Calculated properties

formula, symmetry, theory, remark, result, experimental value
PbFCl-type barium hydride chloride, -, DFT-r2SCAN, -, V/N 23.4 Å³/atom, volume = 23.29 Å³/atom (diffraction)
PrLuO3, Pnma, DFT-r2SCAN, 4f moments left out, net magnetization 0.00 Bohr magnetons per atom, -
orthorhombic Ac3Si3F2, Cmcm, r2SCAN+rVV10, -, theoretical energy band gap 0.00 eV, -
orthorhombic Ni2TaScSi2, Pmn2_1, DFT-r2SCAN, -, formation energy per atom -0.79 eV per atom, -